DFT results

DFT (PBE) run on ZnO (space group F4̄3m, cubic) finished: bulk modulus B_0 = 130 GPa; vs observed: ZnO (wurtzite, P63mc): bulk modulus 142.4 GPa
SevenNet-0 (machine-learned potential) run on SiZr₂TiO₈ (space group I4̄, tetragonal) finished: bulk modulus B_0 = 197 GPa
GFN1-xTB (tight binding) run on InGa₅P₅Sb (space group P3m1, trigonal) finished: bulk modulus B_0 = 69 GPa
PET-OMat-S (machine-learned potential) run on In₂YAlN₄ (space group Cm, monoclinic) finished: bulk modulus B_0 = 126 GPa
DFT (PBEsol) run on ScGaN2 (space group P4/mmm) finished: bulk modulus B_0 = 207 GPa
DFT (PBE) run on MgZnO₂ (space group R3m, rhombohedral) finished: bulk modulus B_0 = 118 GPa
PET-OMAD-S (machine-learned potential) run on VWCO (space group R3m, rhombohedral) finished: bulk modulus B_0 = 205 GPa
PET-OMat-S (machine-learned potential) run on Sr2Ga3Al5 (space group P2) finished: bulk modulus B_0 = 52 GPa
PBE+D3(BJ) run on 1T-SnSe₂ finished: bulk modulus B_0 = 35 GPa
MACE-MPA-0 (machine-learned potential) run on In₂AlP₃ (space group I4̄m2, tetragonal), at the lattice parameters of In₂AlAs₃ finished: bulk modulus B_0 = 46 GPa
DFT (PBE) run on NiCd₃ (space group Pm3̄m, cubic) finished: bulk modulus B_0 = 98 GPa
PET-OMat-S (machine-learned potential) run on Hf₂W₂CN₃ (space group P6̄m2, hexagonal) finished: bulk modulus B_0 = 288 GPa
PET-OMat-S (machine-learned potential) run on HfZn (space group Pm3̄m, cubic) finished: bulk modulus B_0 = 114 GPa
PET-MAD-S 1.6 (machine-learned potential) run on RbAsTe₂ (space group P4/mbm, tetragonal) finished: bulk modulus B_0 = 17 GPa
r2SCAN meta-GGA run on TiGe (space group Fm3̄m, cubic) finished: bulk modulus B_0 = 118 GPa
DFT (PBEsol) run on ZrSi2-type HfSi₂ finished: bulk modulus B_0 = 139 GPa
r2SCAN meta-GGA run on bcc Ta finished: bulk modulus B_0 = 204 GPa; vs observed: bulk modulus 196 GPa (298 K)
SevenNet-0 (machine-learned potential) run on Bi₂ScAlO₆ (space group P6̄m2, hexagonal) finished: bulk modulus B_0 = 151 GPa
r2SCAN meta-GGA run on ZrPdSn (space group F-43m) (remark: doubtful: the cell isn't fully relaxed) finished: bulk modulus B_0 = 130 GPa
DFT (PBEsol) run on Y3Sc2InP6 (space group P3m1) finished: bulk modulus B_0 = 94 GPa
PET-OMat-S (machine-learned potential) run on MgHfOs₂C₄ (space group P4mm, tetragonal) finished: bulk modulus B_0 = 212 GPa
GFN1-xTB (tight binding) run on Al₄PAs₃ (space group Pc, monoclinic) finished: bulk modulus B_0 = 68 GPa
MACE-MPA-0 (machine-learned potential) run on AlInSiGeO₇ (space group P1, triclinic) finished: bulk modulus B_0 = 152 GPa
DFT-LDA run on GaAlSb₂ (space group P3m1, trigonal) finished: bulk modulus B_0 = 56 GPa
rigid-ion Morse (force field) run on Ba₂CaTi₃O₉ (space group Amm2, orthorhombic) (remark: doubtful) finished: bulk modulus B_0 = 166 GPa
MACE-MPA-0 (machine-learned potential) run on Ta3NiSi4 (space group Pm) finished: bulk modulus B_0 = 201 GPa
DFT (PBE) run on BaTaO₃ (space group Pm3̄m, cubic) finished: bulk modulus B_0 = 178 GPa
PET-OMat-S (machine-learned potential) run on CoRuGeSi (space group P4mm, tetragonal) finished: bulk modulus B_0 = 180 GPa
MACE-MPA-0 (machine-learned potential) run on MnGa2O4 (space group Fd-3m) finished: bulk modulus B_0 = 161 GPa
DFT (PBEsol) run on GaAl₃As₃Bi (space group R3m, rhombohedral) finished: bulk modulus B_0 = 61 GPa
DFT (PBE) run on wurtzite InP (space group P63mc) finished: bulk modulus B_0 = 61 GPa; vs observed: InP (F-43m): bulk modulus 71 GPa (from measured elastic constants)
DFT (PBE) run on Mn₃Pt (space group Pm3̄m, cubic) (remark: not the ground state) finished: bulk modulus B_0 = 250 GPa; vs observed: bulk modulus 111 GPa